DFT results

## L10 GaMn
r²SCAN results
crystal density: 7.33 g/cc
cohesive energy (E_coh): 3.27 eV/atom
DOS at EF: 0.331 per eV per atom

## Au2RbBr6Cl in Cc, spin-restricted
r²SCAN+rVV10 results
formation energy from the elements: -0.60 eV/atom

## NaScS2 in R-3m
r²SCAN results
net spin moment: 0.00 μB per atom

## BaCuBi in P63/mmc
r²SCAN+rVV10 results
crystal density: 7.50 g/cc
decomposition energy ΔEd (compound minus competing phases): 62 meV/atom
cohesive energy (E_coh): 3.64 eV/atom

## vacancy-ordered double perovskite rubidium hexachloropalladate in Fm-3m
r²SCAN+rVV10 results
mean atomic volume: 26.1 Å3/atom
observed: volume 27.69 Å³/atom (diffraction)

## SnInGd2Li2 in P-4m2
r²SCAN results
crystal density: 6.32 g/cc
cohesive energy (E_coh): 3.15 eV/atom
DOS at EF: 0.525 per eV per atom

## GaZnRh4V2 in P4/mmm
PBE results
net spin moment: 0.29 μB per atom

## CuKPo in P63/mmc
PBE results
crystal density: 5.34 g/cc
cohesive energy (E_coh): 2.69 eV/atom
DOS at EF: 0.01 per eV per atom

## BiCs4SbCl12 in P4/mmm
r²SCAN results
electronic part of the relative permittivity at the r²SCAN level: 3.51

## bismuth magnesium titanate (Bi2MgTiO6) in Cm
HSE06 results
theoretical band-gap energy: 3.10 eV

## tantalum pentoxide (Ta2O5) in P6/mmm
r²SCAN results
mean atomic volume: 20.7 Å3/atom
observed: Ta2O5 (Pmmm): volume 12.73 Å³/atom (diffraction)

## copper magnesium tin sulfide (Cu2MgSnS4) in Pm
r²SCAN results
theoretical band-gap energy: 0.00 eV
observed: Cu2MgSnS4 (I-42m): band gap 1.6 eV

## Mn3Fe3GeP2 in P-62m
PBE results
net spin moment: 0.33 μB per atom

## VTbB4 in Cmmm
PBE results
remark: 4f moments left out
net spin moment: 0.00 μB per atom

## FrFeSn2O6 in P2/m
r²SCAN+U results
mean atomic volume: 18.8 Å3/atom

## SnLiF3 in R3m, compare: mixture
PBEsol results
volume V from the PBE functional revised for solids (PBEsol): 13.24 Å3/atom
energy of formation ΔEf (GGA-PBEsol): -2.516 eV/atom

## ZrNiS2 in P3m1
r²SCAN results
elastic shear modulus: 59 GPa
tensile modulus: 153 GPa

## CrFeSr2AsO3 in P4/nmm
r²SCAN results
largest local moment: 2.87 μ_B
saturation magnetization: 0.00 T
magnetic energy difference ΔE = E_other − EFM (lowest-energy other order): -141 meV per magnetic atom

## palladium tetrafluoride (PdF4) in Fdd2
r²SCAN+rVV10 results
elastic shear modulus: 24 GPa
tensile modulus: 62 GPa

## VTiCl4 in P2/m
r²SCAN+U+rVV10 results
formation energy from the elements: -1.75 eV/atom

## Ruddlesden-Popper Sr2SnO4 in I4/mmm
r²SCANh results
formation energy from the elements: -2.63 eV/atom

## Ni9O10 in C2/m
r²SCAN+U results
formation energy from the elements: -1.12 eV/atom

## wurtzite-derived orthorhombic zinc tin nitride in Pna21
r²SCAN+rVV10 results
theoretical band-gap energy: 0.51 eV

## niobium gallium carbide MAX phase in P63/mmc
r²SCAN results
formation energy from the elements: -0.60 eV/atom

## LiF in P63/mmc
HSE06 results
theoretical band-gap energy: 11.39 eV
observed: LiF (Fm-3m): band gap 14.2 eV

## Pd2RbH2 in I4/mmm
r²SCAN results
crystal density: 5.86 g/cc
cohesive energy (E_coh): 2.93 eV/atom
DOS at EF: 0.162 per eV per atom

## lanarkite-type Pb2O5Se
r²SCAN+rVV10 results
formation energy from the elements: -1.16 eV/atom

## K2Pd3S4 in Fmmm
r²SCAN results
net spin moment: 0.00 μB per atom

## Sn4RuLi in I4/mcm
r²SCAN results
formation energy from the elements: -0.23 eV/atom

## Mn2Co3NiGe2 in Pn-3m, double counting: fixed, kelvin: 600
PBEsol+DMFT at 600 K with a fixed double counting, paramagnetic results
band gap of the paramagnetic state from DMFT: 0.0 eV
largest dynamically screened local magnetic moment along a single axis in the paramagnetic phase (DMFT): 3.5 μ_B
maximum root-mean-square z component of the instantaneous local moment in DMFT: 3.64 μ_B

## RhCaSb in P213
r²SCAN results
crystal density: 5.80 g/cc
decomposition energy ΔEd (compound minus competing phases): 152 meV/atom
cohesive energy (E_coh): 4.11 eV/atom
DOS at EF: 0.30 per eV per atom

## Be2ThGe2 in P4/nmm
r²SCAN results
mean atomic volume: 16.4 Å3/atom